DFT results

matlockite-type BaFBr [P4/nmm] by PET-MAD-S 1.6 (machine-learned potential) => V/N 25.5 Å^3/atom [experiment: volume = 25.20 Å³/atom (diffraction)]
MoWS2Te2 [P3m1] by PET-MAD-S 1.6+D3(BJ) (machine-learned potential) => V/N 21.1 Å^3/atom
Ga4PAsBi2 [Cm] by PET-OMat-S (machine-learned potential) => V/N 27.8 Å^3/atom
Mo2Ni2Cu2AlIr [Pmmm], 1 + 1 superlattice by GGA-PBE => V/N 13.3 Å^3/atom
ordered Mg0.5Zn0.5Te [P3m1] by GGA-PBEsol => V/N 30.5 Å^3/atom
wurtzite MgSe [P6_3mc] by LDA => V/N 25.3 Å^3/atom
NbMoSe2S2 [P3m1], 4 + 4 superlattice by PBE+D3(BJ) => V/N 19.1 Å^3/atom
Hg2Cd2S2TeSe [Pm], 2 + 2 superlattice by GGA-PBE => V/N 29.8 Å^3/atom
LuCsSeS [P2_1/m], 2 + 2 superlattice by SevenNet-l3i5 (machine-learned potential) => V/N 30.0 Å^3/atom
CsNaTe [P4/nmm] by GGA-PBE => V/N 41.4 Å^3/atom
α-Ti by GGA-PBEsol => V/N 16.6 Å^3/atom [experiment: volume = 17.64 Å³/atom (diffraction)]
Ti2SrBaO6 [P4mm], 1 + 1 superlattice by rigid-ion Morse (force field) (remark: doubtful) => V/N 12.4 Å^3/atom
SnSb [P6/mmm], 4 + 4 superlattice by r²SCAN => V/N 28.1 Å^3/atom [experiment: SnSb (Fm-3m): volume = 28.79 Å³/atom (diffraction)]
bcc Ta by GGA-PBE => V/N 18.3 Å^3/atom [experiment: volume = 18.01 Å³/atom (diffraction)]
ferroelectric LiNbO3 [R3c] by GGA-PBEsol => V/N 10.5 Å^3/atom [experiment: volume = 10.62 Å³/atom (300 K, diffraction)]
WNbSe4 [P-6m2] by GFN1-xTB (tight binding) => V/N 18.3 Å^3/atom